DFT results

When Pt₃Zr₃Sb₄ [I-43d] is calculated with r2SCAN, the mean atomic volume is 21 Å^3/atom.
When Hf3HF11 [Ibam] is calculated with r2SCAN, the formation energy is -3.6 eV per atom.
We ran r2SCAN+rVV10 on NaMgPO4 [Pnma] and found that its lowest zone-center optical phonon frequency is 84 1/cm and its highest zone-centre phonon wavenumber with the longitudinal-optical (LO) correction is 1176 1/cm.
As measured, YH2 (Fm-3m) has a volume of 11.71 Å³/atom (diffraction). When delta-YH2 [Fm-3m] is calculated with r2SCAN, the mean atomic volume is 12 Å^3/atom.
When PdEr₂Ge₆ [Amm2] is calculated with r2SCAN, the volumetric mass density is 8.29 g cm⁻³ and the DOS at the Fermi level is 0.22 per eV per atom.
When MnP-type VAs [Pnma] is calculated with PBEsol, the mean atomic volume is 15 Å^3/atom.
We ran r2SCAN on TiCa₄Ge₃N₈ [P-4] and found that its αV/3 at room temperature (r2SCAN, full QHA) is 6.0 ×10⁻⁶ K⁻¹, its r²SCAN fraction of the positive part of CTE(300 K) compensated by modes with γi < 0 is 3 % and its r2SCAN linear CTE along the least expanding axis at room temperature is 2.4 ×10⁻⁶ K⁻¹.
When Cs₂PoSe₃ [Cm] is calculated with HSE06, the theoretical Eg^dir is 2.37 eV.
We ran r2SCAN on AuYO₂ [R-3m] and found that its mean atomic volume is 16 Å^3/atom.
As measured, Al2O3 (α (sapphire), R-3c) has a band gap of 8.8 eV. We ran HSE06 on aluminum(III) oxide [P-3m1] and found that its theoretical E_gap is 6.5 eV.
We ran r2SCAN on Al₂Pt₃K [P6/mmm] and found that its mean atomic volume is 18 Å^3/atom.
We ran r2SCAN+rVV10 on 1T-cobalt ditelluride and found that its current spin polarization (I_maj − I_min)/(I_maj + I_min) is 0.0 %, its rms Fermi velocity is 6.44 10⁵ m/s, its minimum directional plasma frequency is 3.40 eV, its product of bulk resistivity and electron mean free path is 15.2 10⁻¹⁶ Ω m², its ρ0λ along the optimal transport axis is 12.2 10⁻¹⁶ Ω m² and its resistivity–mean free path product along the least favorable axis is 29.1 10⁻¹⁶ Ω m².